{"formula": "GeSiN2O", "sg": "P21, #4", "case": "(100) surface plane, 19.2 Å film", "xc": "r2SCAN+rVV10", "remark": "doubtful: it includes the strain energy of another functional's geometry", "surface energy per unit area [J/m2]": 1.94}
{"formula": "cubic cerium dioxide", "case": "nitrogen at the oxygen position (N_O), 6.25% N", "xc": "PBE", "lattice parameter a [Å]": 5.472, "⟨dNN⟩ (dopant site, 4-fold coordination) [Å]": 2.378, "change in cell volume per atom [%]": 0.483}
{"formula": "WMoS2O2", "case": "2D sheet", "xc": "PBEsol+U", "ionization potential [eV]": 5.60}
{"formula": "PdAs2", "sg": "Pa-3", "case": "Pt substituting for Pd, 1 in 8", "xc": "optB88-vdW", "electronic density of states near the Fermi level (within about 0.4 eV) [states/eV per atom]": 0.276}
{"formula": "mercury zinc sulfide (HgZnS2)", "sg": "R3m, #160", "case": "(11-20) surface plane, 4.0 Å film", "xc": "PBE", "ionization potential [eV]": 5.95}
{"formula": "Ge4SnSiN8", "sg": "Pm, #6", "xc": "revPBE", "remark": "doubtful: it includes the strain energy of another functional's geometry", "E_mix (ref. Ge2SiN4 and Ge2SnN4, both Pm) [meV per atom]": 28.09}
{"formula": "α-ZrSi", "sg": "Pnma", "case": "(100) surface, 3.5 Å film", "xc": "r2SCAN", "electronic density of states near the Fermi level (within about 0.2 eV) [states/eV per atom]": 0.683}
{"formula": "Al3BP4", "sg": "Cm, #8", "xc": "MACE-MPA-0 (machine-learned potential)", "volume [Å3/atom]": 18.6}
{"formula": "indium gallium antimonide (InGa2Sb3)", "sg": "I-4m2, #119", "xc": "r2SCAN+rVV10", "remark": "doubtful: it includes the strain energy of another functional's geometry", "E_form [eV per atom]": -0.18}
{"formula": "Ga2PSb", "case": "(11-20)-oriented film, about 8 Å thick ({110} on the underlying cubic axes), with As for the outermost Sb", "xc": "LDA", "mean nearest-neighbour distance [Å]": 2.387, "vertical height h between the lowest and highest atoms [Å]": 6.641, "nearest-neighbour distance from a substitution site to the rest of the slab [Å]": 2.432}
{"formula": "Mg2HgZn3O6", "sg": "C2", "xc": "mBJ", "theoretical E_gap [eV]": 2.08}
{"formula": "β-zinc pyrovanadate", "xc": "r2SCAN", "theoretical E_gap [eV]": 2.31}
{"formula": "Pt4GeSi", "sg": "C2/m, #12", "case": "(100) surface plane, 6.6 Å film", "xc": "PBE", "remark": "doubtful", "electronic density of states near the Fermi level (within about 0.2 eV) [states/eV per atom]": 0.216}
{"formula": "hafnium zirconium selenide (HfZrSe4)", "sg": "C2/m, #12", "case": "2D sheet, 2 layers", "xc": "optB88-vdW", "ionization potential [eV]": 5.70}
{"formula": "diplatinum silicide", "sg": "Pnma, #62", "case": "(010) surface plane, 5.5 Å film", "xc": "PBEsol", "work function [eV]": 5.03, "observed": "Pt2Si (I4/mmm): work function 5.6 eV (approximate mid-value of reported values)"}
{"formula": "BiSbSTe2", "case": "arsenic at the tellurium position (As_Te) (next to 3 Sb) in a sheet, 7.14% As", "xc": "PBEsol", "vertical height h between the lowest and highest atoms [Å]": 6.990, "⟨dNN⟩ (dopant site, 3-fold coordination) [Å]": 2.714, "relative change in area per atom [%]": -1.130}
{"formula": "In2SeS", "sg": "Cm", "xc": "PET-OMat-S+D3(BJ) (machine-learned potential)", "volume [Å3/atom]": 27.7}
{"formula": "Ti2GeSiO8", "sg": "C2", "xc": "PBEsol", "volume [Å3/atom]": 20.5}
{"formula": "In3NAs2", "sg": "P3m1, #156", "xc": "PBE+D3", "electronic density of states near the Fermi level (within about 0.4 eV) [states/eV per atom]": 0.120}
{"formula": "intermetallic Mg2PdAg", "sg": "P4/mmm, #123", "case": "lithium at the silver position (Li_Ag), 1 in 8", "xc": "PBE", "substitution energy [eV]": 0.18}
{"formula": "2H-lanthanum dibromide", "case": "2D sheet, 1 layer", "xc": "PBE+D3(BJ)", "cleavage energy [J/m2]": 0.25}
{"formula": "BaSiN2", "sg": "Cmce, #64", "xc": "PET-MAD-S 1.6 (machine-learned potential)", "volume [Å3/atom]": 15.2, "observed": "volume 15.09 Å³/atom (150 K, diffraction)"}
{"formula": "potassium sodium chloride (K3Na2Cl5)", "sg": "Immm, #71", "xc": "PET-OMat-S+D3(BJ) (machine-learned potential)", "softest optical mode frequency at q = 0 (negative if unstable) [1/cm]": 48.40}
{"formula": "Cd2I2BrCl", "case": "sheet", "xc": "PBE", "theoretical E_gap [eV]": 2.53}